Calculated properties

Within N12-SX, Ga$_{2}$InPAs$_{2}$ in P3m1 (+3% biaxial strain in the (0001) plane, other dimensions held) is found to have a theoretical minimum direct energy gap of 0.778 eV. Within HSEsol, CdMg$_{5}$Te$_{6}$ in P3m1 is found to have a theoretical minimum direct energy gap of 2.542 eV. CF4 in Cmc21 (at 1 GPa) was studied in HSE06+D3, where its theoretical minimum direct energy gap equals 12.01 eV. carbon dioxide in R$\bar{3}$c (at 1 GPa) was studied in TM, where its theoretical minimum direct energy gap equals 6.762 eV. CsRbV2N4 in F-43m was studied in r2SCAN, where its theoretical minimum direct energy gap equals 0.792 eV. Sc$_{2}$Ga$_{4}$AlInO$_{12}$ in C2 (-2% uniaxial strain along [100]) was studied in PBEsol, where its theoretical minimum direct energy gap equals 2.796 eV. ZnBr2 in I-42d was studied in DD-r2SCANH, where its theoretical minimum direct energy gap equals 5.868 eV. Within HSE06, NbV3O10 in P1 (at 6 GPa) is found to have a theoretical minimum direct energy gap of 2.979 eV. Within DD-r2SCANH, Ca2TeF2 in P-3m1 (-1.5% biaxial strain in the (11-20) plane, other dimensions held) is found to have a theoretical minimum direct energy gap of 3.296 eV. Within LDA, C$_{10}$H$_{20}$MgO$_{12}$ in P$\bar{1}$ is found to have a theoretical minimum direct energy gap of 2.983 eV. Within PBEsol, CsLi$_{2}$Cl$_{3}$ in P$\bar{4}$m2 (on the lattice of CsLi2Br3) is found to have a theoretical minimum direct energy gap of 4.861 eV. In$_{5}$AlP$_{5}$As in P3m1 was studied in HSE06, where its theoretical minimum direct energy gap equals 1.286 eV. Within WC, InSc$_{2}$Al$_{4}$N$_{7}$ in R3m (on the lattice of InGa2Al4N7) is found to have a theoretical minimum direct energy gap of 1.940 eV. Within HSE06, LaCuCdAs$_{2}$ in P3m1 is found to have a theoretical minimum direct energy gap of 1.286 eV, a hole eff. mass (directional harmonic avg.) of 0.192 mₑ, a modulus of rigidity (Hill average) of 28.19 GPa, a Hill-averaged Young's modulus of 73.08 GPa, an elastic stiffness coefficient c$_{11}$ of 138.2 GPa and an elastic stiffness coefficient c$_{12}$ of 35.57 GPa. Within BEEF-vdW, Ag$_{2}$Bi$_{2}$ZrO$_{4}$Se$_{2}$ in I4/mmm is found to have a theoretical minimum direct energy gap of 1.101 eV. SrAl2S4 in I422 was studied in MS2, where its theoretical minimum direct energy gap equals 4.480 eV. Within evGW0@r2SCAN, Ga$_{4}$Ge$_{4}$Te$_{3}$S in Pm is found to have a theoretical minimum direct energy gap of 1.161 eV. Within PBEsol, cubic scandium fluoride (-2% uniaxial strain along [110]) is found to have a theoretical minimum direct energy gap of 6.678 eV. Within HSE06, Cd6ZnS3Te4 in R3m is found to have a theoretical minimum direct energy gap of 0.915 eV. A two-dimensional (2D) nanosheet of tin disulfide (+2.4% biaxial strain in its plane) was studied in PBEsol, where its theoretical minimum direct energy gap equals 1.782 eV. CsRhS$_{2}$ in R3m was studied in HSE06, where its theoretical minimum direct energy gap equals 2.409 eV, its hole eff. mass (directional harmonic avg.) equals 1.140 mₑ, its modulus of rigidity (Hill average) equals 38.46 GPa, its Hill-averaged Young's modulus equals 97.42 GPa, its elastic stiffness coefficient c$_{11}$ equals 141.9 GPa and its elastic stiffness coefficient c$_{12}$ equals 47.30 GPa. Within B1WC, PbHfS$_{3}$ in R3c is found to have a theoretical minimum direct energy gap of 2.232 eV. monoclinic HfO2 in P21/c was studied in mBJ, where its theoretical minimum direct energy gap equals 5.755 eV. Experimentally, it has a smallest direct gap of 5.61 eV (monoclinic, powder, 300 K, diffuse reflectance). In$_{2}$SeS in P$\bar{6}$m2 (-1% biaxial strain in the (0001) plane) was studied in GW (G0W0 from PBE), where its theoretical minimum direct energy gap equals 1.430 eV. r-boron nitride (at 1.5 GPa) was studied in B3LYP, where its theoretical minimum direct energy gap equals 6.483 eV. In experiments on BN (hexagonal (layered), P63/mmc), the smallest direct gap is 6.42 eV (film, 300 K, photocurrent excitation spectroscopy). KIn$_{2}$GaI$_{4}$ in P2/m was studied in MN15, where its theoretical minimum direct energy gap equals 3.089 eV. Within B3LYP, Cd$_{4}$Se$_{3}$Te in R3m is found to have a theoretical minimum direct energy gap of 1.151 eV. Within r2SCAN, Pb$_{5}$S$_{2}$Se$_{2}$Te in C2/m is found to have a theoretical minimum direct energy gap of 0.651 eV. magnesium acetylide in P4$_{2}$/mnm (+3% biaxial strain in the (100) plane, other dimensions held) was studied in r2SCANh, where its theoretical minimum direct energy gap equals 4.088 eV. Within GW (G0W0 from r2SCAN), Nb$_{2}$MoO$_{8}$ in Cmm2 (-3.6% uniaxial strain along [010]) is found to have a theoretical minimum direct energy gap of 3.308 eV. Within HSE06, HgB$_{2}$GeO$_{6}$ in R$\bar{3}$ (-1.5% biaxial strain in the (11-20) plane) is found to have a theoretical minimum direct energy gap of 4.140 eV. BaSrHfS4 in P21/m was studied in MS1, where its theoretical minimum direct energy gap equals 3.018 eV.